When intermetallic HfMnAu6 (C2/m) is calculated with HISS, the average volume per atom is 17.6 Å3/atom.
When C7H5Br2NO2 (P-1) (-3% uniaxial strain along [001]) is calculated with rVV10, the average volume per atom is 11.9 Å3/atom. Experiment gives unstrained C7H5Br2NO2 (P-1) a volume of 12.35 Å³/atom (293 K, diffraction).
We ran PBEsol+D3 on Ga2Al2Se3S (P3m1) and found that its average volume per atom is 23.4 Å3/atom.
When intermetallic Ir3PtCu2 (P4mm) is calculated with SevenNet-l3i5 (machine-learned potential), the average volume per atom is 14.1 Å3/atom.
When monoclinic Ga2S3 (Cc) is calculated with HSE06 hybrid DFT, the average volume per atom is 22.2 Å3/atom. In the lab, it shows a volume of 21.34 Å³/atom (294 K, diffraction).
When Pb4GeS2Se3 (R-3m) is calculated with HSE06 hybrid DFT, the average volume per atom is 26.8 Å3/atom.
When CdSiO3 (P21/c) (+2% uniaxial strain along [010]) is calculated with PET-OMat-S+D3(BJ) (machine-learned potential), the average volume per atom is 13.1 Å3/atom. Experimentally, unstrained CdSiO3 (P21/c) has a volume of 12.62 Å³/atom (293 K, diffraction).
When Hf3Zr3FeSb2 (hafnium zirconium iron antimonide) (P-62m) is calculated with DFT (PBEsol), the average volume per atom is 20.3 Å3/atom.